First-principles data

According to DFT-PBEsol, PZT 50/50 (Pb2ZrTiO6) [Imm2] has a volume of 13 Å³/atom. At the MACE-MPA-0 (machine-learned potential) level, Ti2N2O [Cmc21] shows a volume of 17 Å³/atom. According to PET-OMat-S (machine-learned potential), Na2Li2Se3S [P3m1] has a volume of 22 Å³/atom. According to rigid-ion Morse (force field), BaSrTiSnO6 [Pmmm] has a volume of 13 Å³/atom. According to PET-OMat-S (machine-learned potential), Cd [Fm-3m] has a volume of 23 Å³/atom. Measurements on Cd (P63/mmc) find a volume of 21.59 Å³/atom (diffraction). According to DFT-PBE, ScTiN2 [P4/mmm] has a volume of 10 Å³/atom. At the EAM (force field) level, Ni2PtFe3 [C2/m] shows a volume of 11 Å³/atom. At the SevenNet-l3i5 (machine-learned potential) level, NaLaSn2O6 [Amm2] shows a volume of 14 Å³/atom. According to PET-MAD-S 1.6 (machine-learned potential), Ta3CN2 [Amm2] has a volume of 12 Å³/atom. According to DFT-PBE, β-tridymite silica [P6_3/mmc] has a volume of 18 Å³/atom. In experiments on SiO2 (P63/mmc), the volume is 15.23 Å³/atom (diffraction). At the PET-OMat-S (machine-learned potential) level, fct CoPt shows a volume of 13 Å³/atom. As measured, CoPt (P4/mmm) has a volume of 13.34 Å³/atom (diffraction). At the rev-vdW-DF2 level, 3R-tungsten disulfide shows a volume of 18 Å³/atom. As measured, it has a volume of 17.74 Å³/atom (diffraction). According to RPBE, cubic cadmium telluride [F-43m] has a volume of 38 Å³/atom. In the lab, CdTe (F-43m) shows a volume of 34.01 Å³/atom (diffraction). According to MACE-MPA-0 (machine-learned potential), Al2GeSiO7 [Cm] has a volume of 11 Å³/atom. According to DFT-PBE, orthorhombic MnP [Pnma] has a volume of 12 Å³/atom. Experiment gives it a volume of 12.34 Å³/atom (diffraction). At the PBE+D3(BJ) level, In5GaSe5S [Cm] shows a volume of 28 Å³/atom. At the PET-OMat-S (machine-learned potential) level, BVS4 [I-4] shows a volume of 22 Å³/atom. At the PET-MAD-S 1.6 (machine-learned potential) level, Ge2S3Se [P1] shows a volume of 25 Å³/atom. According to Stillinger-Weber (force field), CdZn3S4 [Amm2] has a volume of 23 Å³/atom. At the DFT (LDA) level, MgSn2GeO4 [Pm] shows a volume of 16 Å³/atom. According to DFT-PBE, Y2O2BrCl [P4mm] has a volume of 21 Å³/atom. According to PBE+U+D3(BJ), cubic zinc sulfide has a volume of 20 Å³/atom. Experimentally, it has a volume of 20.51 Å³/atom (diffraction). At the DFT-PBEsol level, Li2SnN2 [P-3m1] shows a volume of 10 Å³/atom. According to DFT-PBE, ZnPb3 [Pm-3m] has a volume of 29 Å³/atom. At the PBEsol+U level, MgCr2Se4 [Fd-3m] shows a volume of 22 Å³/atom. According to PET-OMAD-S (machine-learned potential), Ta2WMo2 [Fmmm] has a volume of 16 Å³/atom. According to SevenNet-l3i5 (machine-learned potential), silver indium telluride (AgInTe2) [I-42d] has a volume of 35 Å³/atom. Measurements on it find a volume of 33.02 Å³/atom (diffraction). According to DFT-PBE, La3Y [P6_3/mmc] has a volume of 37 Å³/atom. At the PET-OMAD-S (machine-learned potential) level, GeSiO4 [Cmmm] shows a volume of 9 Å³/atom. According to PET-OMat-S (machine-learned potential), NiWO4 [P2/c] has a volume of 11 Å³/atom. Measurements on NiWO4 (P2/c) find a volume of 10.65 Å³/atom (diffraction). According to DFT-PBEsol, wurtzite AlAs [P63mc] has a volume of 23 Å³/atom. As measured, AlAs (F-43m) has a volume of 22.67 Å³/atom (diffraction). According to DFT-PBEsol, CdZnO2 [P3m1] has a volume of 14 Å³/atom.